Task: estimate the DD-r²SCANH result for AuS₂Cl [No. 20] (-1% uniaxial deformation along [100]).
Answer: strong-absorption edge at α = 10 × 10⁴ cm⁻¹ 2.261 eV, R(589 nm) 32.87 %, n(589 nm) 3.681, 589 nm extinction coefficient 0.143, n(193 nm) 2.174 and 193 nm extinction coefficient 1.000

Task: estimate the HSE result for InNbP₂O₈ [No. 12].
Answer: strong-absorption edge at α = 10 × 10⁴ cm⁻¹ 4.840 eV, R(589 nm) 8.254 %, n(589 nm) 1.806, 589 nm extinction coefficient 0.000, n(193 nm) 1.901 and 193 nm extinction coefficient 1.147

In the lab, Si (Fd-3m) shows a refractive index of 3.4524 (at 2000 nm).
Q: What does HSE give for hexagonal diamond Si?
A: The strong-absorption edge at α = 10 × 10⁴ cm⁻¹ is 3.166 eV, the R(589 nm) is 31.75 %, the n(589 nm) is 3.582, the 589 nm extinction coefficient is 0.001, the n(193 nm) is 1.354 and the 193 nm extinction coefficient is 3.083.

Q: What does HSE give for SnGaSiN₃ [No. 9]?
A: The strong-absorption edge at α = 10 × 10⁴ cm⁻¹ is 3.066 eV, the R(589 nm) is 22.02 %, the n(589 nm) is 2.769, the 589 nm extinction coefficient is 0.000, the n(193 nm) is 2.331 and the 193 nm extinction coefficient is 1.529.

Q: What does r²SCAN give for SrTaNO₂ [No. 26] (+2% uniaxial deformation along [010])?
A: The strong-absorption edge at α = 10 × 10⁴ cm⁻¹ is 3.198 eV, the R(589 nm) is 21.55 %, the n(589 nm) is 2.717, the 589 nm extinction coefficient is 0.193 and the n(193 nm) is 1.920.

Q: What does mTASK give for CaSn₂Te₃ [No. 164]?
A: The strong-absorption edge at α = 10 × 10⁴ cm⁻¹ is 1.990 eV, the R(589 nm) is 41.84 %, the n(589 nm) is 4.594, the 589 nm extinction coefficient is 0.550, the n(193 nm) is 1.077 and the 193 nm extinction coefficient is 1.686.

Q: What does GGA-PBEsol give for KSbN₂ [No. 227]?
A: The strong-absorption edge at α = 10 × 10⁴ cm⁻¹ is 1.839 eV, the R(589 nm) is 24.12 %, the n(589 nm) is 2.675, the 589 nm extinction coefficient is 0.772, the n(193 nm) is 1.840 and the 193 nm extinction coefficient is 0.895.

Q: What does HSE give for InLuGe₂O₇ [No. 12] (in the InScGe₂O₇ lattice) (remark: doubtful: a control may not isolate what it is meant to, or may not be quite as described)?
A: The strong-absorption edge at α = 10 × 10⁴ cm⁻¹ is 5.971 eV.